Computed values

We ran PBEsol on trigonal Cd4S3Se [P3m1] and found that its CBM effective mass is 0.09 m_0.
When a neutral vacancy on the gallium sublattice (VGa) in rhombohedral MgCdInGa3O8 [R3m] (simulation box of 28 atoms) is calculated with PBEsol, the average displacement of first-nearest-neighbor atoms away from the defect site is 0.196 Å and the largest displacement magnitude among host-lattice atoms is 0.348 Å.
When rhombohedral Mn3BiO8 [R-3m] is calculated with PBE, the lattice constant a is 5.718 Å and the unit cell dimension c is 16.61 Å.
When orthorhombic Ga5P2As3(100) surface [Imm2] (5.9 Å thick film) is calculated with PBEsol, the E_vac − E_CBM is 4.95 eV.
When substitutional phosphorus on the sulfur site (PS) (site 3 of 5) in a sheet of HfSn2S5Se (10% P-doped) is calculated with PBEsol, the theoretical largest Eg near the Fermi energy is 0.522 eV and the theoretical HOMO-LUMO energy gap ΔEHL is 0.000 eV.
We ran PBEsol on rhombohedral KRbSn2O3 [R-3m] and found that its CBM effective mass is 0.27 m_0.
When MgV2O6 [Amm2] is calculated with r2SCAN, the lattice constant a is 5.133 Å, the lattice constant b is 5.422 Å and the unit cell dimension c is 9.584 Å.
Measurements on TlI (Cmcm) find an ionisation energy of 5.6 eV (p-type). When cubic TlI(001) surface [Fm-3m] (3.6 Å thick film) is calculated with revPBE, the VBM depth below vacuum is 5.33 eV.
We ran BLYP+D3(BJ) on tetragonal Li2CaSiO4(100) surface [I-42m] (12.6 Å thick film) and found that its E_vac − E_CBM is 2.65 eV.
We ran PET-OMat-S (machine-learned potential) on trigonal SnGe2(11-20) surface [P3m1] (H-terminated 8.5 Å slab) and found that its surface energy γ relative to the bulk crystal and gas-phase H2 is 0.280 J/m^2.
When a neutral vacancy on the oxygen sublattice (VO) in R-phase BiFeO3 (simulation box of 30 atoms) is calculated with PBE, the largest displacement magnitude among host-lattice atoms is 0.258 Å.
We ran PBE on the (10-10) surface of GaAl5N6 [P31m] (4.7 Å film) and found that its theoretical minimum direct band gap is 1.900 eV.
We ran PBEsol on a sheet of WS2 and found that its lattice constant a is 3.146 Å, its mean nearest-neighbour distance is 2.399 Å, its geometric thickness (center to center of the outermost atoms) is 3.135 Å and its W–neighbour distance averaged over the 6 closest atoms is 2.399 Å.
We ran PET-OMat-S (machine-learned potential) on orthorhombic WMo3(110) surface [Cmme] (3.9 Å thick film) and found that its surface energy γ is 2.95 J/m^2.
We ran PBE on the (100) surface of WP2 [C2/m] (14.9 Å film) and found that its surface energy γ is 1.52 J/m^2.
We ran HSE06+D3(BJ) on hexagonal Na6SbBi [P-6m2] and found that its theoretical band gap is 0.47 eV.
When tetragonal Hf2SnSiO8 [I-4m2] is calculated with r2SCAN, the volume per atom is 11.8 A^3/atom.
When substitutional phosphorus on the nitrogen site (PN) (next to 3 Hf and 3 Zr) in trigonal HfZr2CN2 [P3m1] (1 of 8 replaced) is calculated with r2SCAN, the ΔE_sub is 3.09 eV.
When orthorhombic TiGeO4 [Pnc2] is calculated with PBEsol, the volume per atom is 9.7 A^3/atom.
We ran LDA on a sheet of SnPt4Se10 [C2/m] (2 layers) and found that its theoretical band gap is 0.30 eV.
When a neutral vacancy on the nickel sublattice (VNi) in hexagonal MnNiP [P-62m] (27-atom simulation cell, with respect to the elemental phases) is calculated with PBEsol, the defect formation energy is 1.16 eV.
We ran PBE on ScGa2AlO6 [R3] and found that its formation energy from the elements is -2.48 eV per atom.
We ran PBEsol on a neutral vacancy on the indium sublattice (VIn) in tetragonal Pd5InAs [P4/mmm] (simulation box of 28 atoms) and found that its DOS within ~0.4 eV of EF is 0.323 states/eV per atom.
We ran PW91 on a neutral vacancy on the sulfur sublattice (VS) in a sheet of ZrS2 (simulation box of 36 atoms) (remark: doubtful) and found that its M_tot per cell is 0.032 Bohr magnetons.
When substitutional oxygen on the nitrogen site (ON) (site 1 of 2) in monoclinic YSc2N3 [C2/m] (1 of 15 replaced) is calculated with PBE, the lattice constant a is 5.709 Å, the lattice constant b is 9.839 Å, the unit cell dimension c is 3.272 Å, the mean dopant-site bond length (CN = 6) is 2.366 Å and the change in cell volume per atom is -0.410 %.
We ran PBEsol on a neutral Ge-on-Si antisite (site 3 of 5) in Ge3Si5 [P3m1] (32-atom cell) and found that its average displacement of first-nearest-neighbor atoms away from the defect site is 0.034 Å and its largest displacement magnitude among host-lattice atoms is 0.042 Å.
When substitutional carbon on the nitrogen site (CN) (next to 3 Ge) in hexagonal Ge3Si3N8 [P-6] (1 of 16 replaced) is calculated with PBEsol, the M_tot per cell is 1 Bohr magnetons and the highest spin magnetic moment among all atomic sites is 0.237 Bohr magnetons.
When a sheet of monoclinic MoSeTe [Pm] (N = 2 layers) is calculated with PBE+D3(BJ), the DOS within ~0.2 eV of EF is 0.252 states/eV per atom.
When the (11-20) surface of Ga3P2As [P3m1] (3.9 Å film) is calculated with r2SCAN (remark: doubtful: it includes the strain energy of another functional's geometry), the surface energy γ is 0.65 J/m^2.
We ran MS2 on Rb2CdI2Cl2 [I4/mmm] and found that its volume per atom is 36.8 A^3/atom.
We ran r²SCAN+D3(BJ) on rhombohedral SbInSeTe2 [R3m] and found that its theoretical minimum direct band gap is 0.214 eV.
Experimentally, bulk TiTe2 (P-3m1) has a band gap of 0 eV (metallic, no gap). When a sheet of CdI2-type TiTe2 (N = 2 layers) is calculated with rev-vdW-DF2, the theoretical band gap is 0.00 eV.